According to DFT-PBEsol, TiHf₂C₂N in P3m1 has a ρλ along the c-axis of 20.15 10⁻¹⁶ Ω m².

At the DFT-r2SCAN level, a sheet of TiSn₂S₄Se₂ (remark: doubtful) shows an average electron effective mass of 1.40 m_0.

According to DFT-r2SCAN, Zn₆SSe₅ in R3 has an average electron effective mass of 0.14 m_0.

At the PBE+D3(BJ) level, SnS2 in Imma shows an E − E(I4/m) of 66.14 meV per atom.

According to PBE+U, NaLiCr₃O₇ in Pm has a magnetization M of 0.50 μB/atom.

According to DFT-r2SCAN, CoPdNi₂Si₈ in Cm ((001)-plane biaxial strain: +0.8%) has a longest Pd–X distance (X = first-shell neighbor) of 2.495 Å and an out-of-plane strain normal to (001) of -0.873 %.

At the DFT-PBEsol level, SnGe₃SSe₃ in Pmm2 (uniaxial strain ε = -0.75% along [001]) shows a volume per atom of 22.2 Å3/atom.

According to DFT-PBEsol, HfSi₂ in Fddd (with the lattice vectors of VSi₂) has a computed band gap of 0.00 eV. When unstrained HfSi2 (Cmcm) is measured, the band gap is 0 eV (metallic, no gap).

According to DFT-PBEsol, Li₅SbO₅ in C2/m (uniaxial strain ε = +1.5% along [001]) has a lattice parameter along the a axis of 9.679 Å, a b-axis lattice constant of 4.024 Å, a lattice constant c of 5.892 Å, a crystal density of 3.630 g/cc, an average nearest-neighbor distance ⟨dNN⟩ of 1.980 Å and a d_min(Li–first shell) of 1.959 Å. Experimentally, Li5SbO5 (C2/m) has a = 9.724, b = 3.984, c = 5.792 Å (powder neutron diffraction, on the paper's own axes).

At the SevenNet-l3i5 (machine-learned potential) level, rhombohedral LiNbO₃ in R3c (relaxed from the Cc phase) shows an E − E(R3̄c) of -30.11 meV per atom.

At the DFT-r2SCAN level, GeSiO₄ in P2₁ ((001)-plane biaxial strain: -1.5%) shows a volume per atom of 14.0 Å3/atom.

According to DFT-r2SCAN, Mn₂HgTe₃ in I4̄m2 (remark: not the ground state) has a magnetization M of 1.67 μB/atom.

At the DFT-PBE level, InGa₃O₆ in Cm shows a computed band gap of 1.39 eV. Measurements on In0.5Ga1.5O3 (alloy, monoclinic beta-Ga2O3 type (dominant), C2/m) find a band gap of 4.55 eV (film).

According to SevenNet-l3i5 (machine-learned potential), Cd₃CTe in Pmmm (remark: without LO-TO splitting) has an ω_max(Γ) of 574 1/cm.

According to PET-OMat-S (machine-learned potential), Zr₂AgCuSi₄ in P4̄m2 has a minimum optical phonon frequency ω_min at the Γ point (imaginary modes negative) of 104.1 1/cm.

At the PET-MAD-S 1.6 (machine-learned potential) level, WTi₃N₄ in P3̄m1 (remark: without LO-TO splitting) shows an ω_max(Γ) of 560 1/cm.